| formula | symmetry | case | method | theoretical largest eigenvalue gap in the neighborhood of the Fermi level [eV] | theoretical energy gap between occupied and unoccupied states [eV] | lab value |
|---|---|---|---|---|---|---|
| ordered GaP0.4As0.6 | Cm | neutral vacant P site, 30-atom cell | r2SCAN meta-GGA | 0.402 | 0.000 | undoped GaP0.4As0.6 (alloy, F-43m): band gap = 1.91 eV (300 K) |